| Crystal | Symmetry | System | Theory | Result | experiment |
|---|---|---|---|---|---|
| mercury zinc cadmium selenide (HgZnCdSe<sub>3</sub>) | Cc | - | hybrid DFT (HSE06) | unit cell dimension a 7.340 Å; b lattice parameter 12.76 Å; unit cell dimension c 7.331 Å; density ρ 6.303 g/cm3; avg. NN distance r<sub>NN</sub> 2.536 Å; angle between the a and c axes of the conventional cell 109.2 ° | - |
| barium strontium zinc phosphide (BaSrZnP2) | #36 | - | DFT (r2SCAN) | unit cell dimension a 4.295 Å; b lattice parameter 16.72 Å; unit cell dimension c 7.505 Å; density ρ 4.342 g/cm3; avg. NN distance r<sub>NN</sub> 2.744 Å | - |
| Cu2CdSnS2Se2 | Fmm2 | - | DFT (r2SCAN) | unit cell dimension a 8.071 Å; b lattice parameter 8.078 Å; unit cell dimension c 11.20 Å; density ρ 5.281 g/cm3; avg. NN distance r<sub>NN</sub> 2.387 Å | - |
| β-molybdenum monoboride | Cmcm | biaxially strained by -0.8% in the (001) plane | DFT (r2SCAN) | unit cell dimension a 3.121 Å; b lattice parameter 8.429 Å; unit cell dimension c 3.100 Å; density ρ 8.696 g/cm3; avg. NN distance r<sub>NN</sub> 2.082 Å; shortest center-to-vertex distance in the B coordination polyhedron 1.851 Å | MoB (Cmcm): a = 3.142, b = 8.496, c = 3.072 Å (on the paper's own axes); unstrained MoB (β, Cmcm): density = 8.4 g/cm³ |